Computed values

1. LiSn2Se3 (space group Immm): r2SCAN+rVV10 shear modulus G 27 GPa, elastic modulus 68 GPa
2. ZrCuKTe₃ (space group No. 11): r2SCAN+rVV10 ΔEf -0.94 eV atom⁻¹
3. FeNi7 (space group Fm-3m): r²SCAN ΔEf -0.05 eV atom⁻¹
4. Nb₂Ti₂La₂Ba₃O₁₅ (space group No. 164): r²SCAN ΔEf -3.38 eV atom⁻¹
5. YLa₃O (space group No. 221): r2SCAN+rVV10 atomic volume 27.6 Å^3/atom
6. Pb₃Au₂Ca₃ (space group No. 189): r²SCAN K0 45 GPa
7. AlTcSi (space group No. 107): r²SCAN shear modulus G 168 GPa, elastic modulus 396 GPa
8. Al₄ZnNi (211) (space group No. 140), non-spin-polarized: r²SCAN vacuum work function 4.28 eV
9. HgCdTe2 (space group R3m): r2SCAN+rVV10 shear modulus G 13 GPa, elastic modulus 36 GPa
10. ZnSrO₂ (space group No. 152): HSE06 calculated energy band gap 3.85 eV; vs observed: ZnSrO2 (Pnma): band gap 3.95 eV (nanostructure, optical absorption edge)
11. CsSbI4 (space group C2/c): G0W0 with spin-orbit coupling calculated energy band gap 3.17 eV
12. NbRuSr₂O₆ (space group No. 127), neutral O vacancy, oxygen chemical potential at its upper limit: r²SCAN defect formation energy 3.99 eV